Computed values

Compound, Symmetry, System, observed, Method, Remark, Result
Ru3Zn, P-6m2, +2% biaxial strain in the (10-10) plane, -, r²SCAN+SOC, -, calculated energy gap 0.00 eV
MgScZr, P3m1, -, -, HSE06, -, N(E) within ~0.2 eV of EF 0.749 states/eV per atom; GH 36.00 GPa; E_Hill 89.70 GPa; C11 114.9 GPa; C12 44.29 GPa; C13 16.98 GPa
VPd₇, I4/mmm, -, -, HSE06, -, C33 248.0 GPa; C44 93.51 GPa; Poisson's ratio (Voigt–Reuss–Hill average) 0.331; longitudinal wave speed cL in a polycrystal 4.991 km s⁻¹; isotropic aggregate VS 2.511 km s⁻¹; Debye characteristic temperature from elastic data 343.3 K
TaWMoSi₆, Fmm2, -, -, vdW-DF-cx, -, N(E) within ~0.2 eV of EF 0.274 states/eV per atom
Ba₂Sr₂Mg₄Si₃Ge, I4mm, -, -, PBEsol, -, longitudinal wave speed cL in a polycrystal 4.608 km s⁻¹; isotropic aggregate VS 2.772 km s⁻¹; Debye characteristic temperature from elastic data 306.4 K
TiV2Si2, P4/mbm, -, -, HSE06, -, calculated energy gap 0.00 eV
MgZn₃S₄, P4̄3m, -, "Zn0.75Mg0.25S (alloy, P63mc): band gap = 3.95 eV (film, 300 K, optical transmission)", HSE06, -, calculated Eg (direct) 3.595 eV
Cs₂PbCl₆, P3̄m1, -, Cs2PbCl6 (Fm-3m): volume = 31.57 Å³/atom (diffraction), PBEsol, -, V/N 31.3 Å3/atom
HfFe₅, F4̄3m, at 2.5 GPa, -, PET-OMat-S (machine-learned potential), -, lowest zone-center optical phonon frequency (negative if imaginary) 152.9 1/cm
Y₂Pd₂Ge, Immm, -, -, HSE06, -, N(E) within ~0.2 eV of EF 0.410 states/eV per atom
LiLa₂AuO₂Te₂, P4̄m2, -0.75% biaxial strain in the (001) plane, -, r2SCAN, without LO-TO splitting, maximum zone-center phonon frequency (no LO-TO splitting) 414 1/cm
TiAl₄, R3̄m, -, -, r²SCAN+SOC, -, N(E) within ~0.2 eV of EF 0.494 states/eV per atom